DFT results

Crystal & Symmetry & System & experimental value & Method & Remark & Result \\
\hline
FeCoPtNi & Pmmm & +1.6% uniaxial strain along [001] & - & EAM (force field) & - & volume 11.7 Å³ per atom \\
YSc₆N₇ & C2/m & biaxial ε∥ = -2%, (010) plane & - & TPSS & - & volume 11.6 Å³ per atom \\
CuAu-ordered GaP₀.₅As₀.₅ & P-4m2 & - & - & GGA-PBEsol & doubtful & mean electronic relative permittivity 12.23; long-wavelength refractive index (mean over directions) 3.497 \\
GeSiO4 & Cmmm & +1.6% biaxial strain in the (001) plane & - & DFT-LDA & - & theoretical band gap 3.00 eV \\
MnFeCo₃Ni₃ & P-4m2 & under 3 GPa & - & MEAM (force field) & - & volume 11.1 Å³ per atom \\
Tl₂SrPbI₆ & C2/m & biaxial ε∥ = -4.5%, (001) plane & - & HSE06@PBE & - & theoretical band gap 3.10 eV \\
ordered Zn₃Ga₀.₅Al₁.₅O₆ & Cm & biaxial ε∥ = +2%, (001) plane & - & HSE06@PBE & - & theoretical smallest direct gap 3.269 eV \\
LaBr₂ & - & freestanding sheet & - & GGA-PBEsol & - & work function 4.05 eV \\
InCu₇O₄ & C2/m & biaxial ε∥ = +2.25%, (001) plane & - & HSE03 & - & theoretical band gap 1.04 eV \\
CsCrGeO₄ & Pna2₁ & - & - & PBE+U & - & net moment 0.43 μB per atom \\
high-temperature clinoenstatite (MgSiO3) & C2/c & - & MgSiO3 (enstatite (orthorhombic pyroxene), Pbca): density 3.198 g/cm³ (single crystal, 298 K) & GGA-PBE & - & density 3.159 g/cm³; mean distance to the nearest neighbour 1.721 Å; lattice constant a 9.532 Å; lattice constant b 8.962 Å; lattice constant c 5.071 Å; β of the conventional cell 102.9 ° \\
ordered Ca₀.₅Sr₀.₅TiO₃ & Amm2 & biaxial ε∥ = -2%, (001) plane & - & GGA-PBE & - & hole mass (harmonic mean over directions) 1.282 m_e \\
RuCuAl₄ & Cmmm & biaxial ε∥ = +2%, (100) plane & - & DFT-LDA & - & longest distance from Cu to its first shell of neighbours 3.140 Å; strain normal to the (100) plane -1.719 % \\
Ba2MnFeO6 & P4/mmm & -2.4% uniaxial strain along [100] & - & GGA-PBEsol & - & lattice constant c 7.874 Å; density 6.790 g/cm³; mean distance to the nearest neighbour 2.095 Å; shortest distance from O to its first shell of neighbours 1.903 Å; longest distance from O to its first shell of neighbours 1.969 Å; mean transverse strain 0.803 % \\
Co₂Ru₃Si₁₀ & I4/mmm & - & - & GGA-PBE & doubtful: it includes the strain energy of another functional's geometry & energy of formation -0.34 eV per atom \\
LaTaO₄ & P2/c & - & LaTaO4 (Cmc21): volume 13.70 Å³/atom (diffraction) & GGA-PBEsol & - & volume 13.6 Å³ per atom \\